Computed values

Compound & Symmetry & System & Theory & Remark & Néel temperature TN from a fit to HSE06 energies of magnetic orderings [K] & lab value \\
\hline
calcite-type FeBO3 & R-3c & transition: Néel & HSE06 fit to orders, Monte Carlo & - & 269 & Néel temperature = 348 K \\
CoF3 & C2/c & transition: Néel & HSE06 fit to orders, Monte Carlo & - & 324 & CoF3 (perovskite): Néel temperature = 460 K \\
CrOF & Pmmn & transition: Néel & HSE06 fit to orders, Monte Carlo & - & 67 & - \\
Ruddlesden-Popper Sr3Fe2O6 & - & - & HSE06 fit to orders, Monte Carlo & classical, and 453 K with the quantum factor & 324 & - \\
zircon-type GdVO4 & - & transition: Néel & HSE06 fit to orders, Monte Carlo & - & 2 & Néel temperature = 2.427 K (from critical power-law fit, magnetoelectric susceptibility) \\
Ba8Mn8O21 & Pm & transition: Néel & HSE06 fit to orders, Monte Carlo & - & 109 & - \\
orthorhombic La2CoO4 & - & transition: Néel & HSE06 fit to orders, Monte Carlo & - & 109 & Néel temperature = 275 K (on a single crystal) \\
MoO(PO4) & Cc & transition: Néel & HSE06 fit to orders, Monte Carlo & - & 12 & MoO(PO4) (P4/n): Néel temperature = 16.2 K (by neutron diffraction, on a single crystal) \\
CuMnVO4 & Cmcm & transition: Néel & HSE06 fit to orders, Monte Carlo & - & 26 & Néel temperature = 20 K (for Mn, roughly, of the Mn moments, by magnetic susceptibility and heat capacity) \\
MnIrO4 & I41md & transition: Néel & HSE06 fit to orders, Monte Carlo & - & 175 & - \\
rhombohedral BiFeO3 & R3c & transition: Néel & HSE06 fit to orders, Monte Carlo & - & 501 & Néel temperature = 370 °C, or 643 K (rhombohedrally distorted perovskite) \\
Sr3Fe2O5Br2 & I4/mmm & transition: Néel & HSE06 fit to orders, Monte Carlo & - & 442 & Néel temperature = 540 K (roughly, from the magnetic susceptibility, on a polycrystal) \\
VO & Pmmn & transition: Néel & HSE06 fit to orders, Monte Carlo & - & 728 & - \\
TlPdF6 & P21/c & transition: Néel & HSE06 fit to orders, Monte Carlo & - & 13 & - \\
Bi6Fe2Ti3O18 & Cm & - & HSE06 fit to orders, Monte Carlo & classical, and 532 K with the quantum factor & 380 & - \\
Ca2AlCrO5 & Ima2 & transition: Néel & HSE06 fit to orders, Monte Carlo & - & 145 & - \\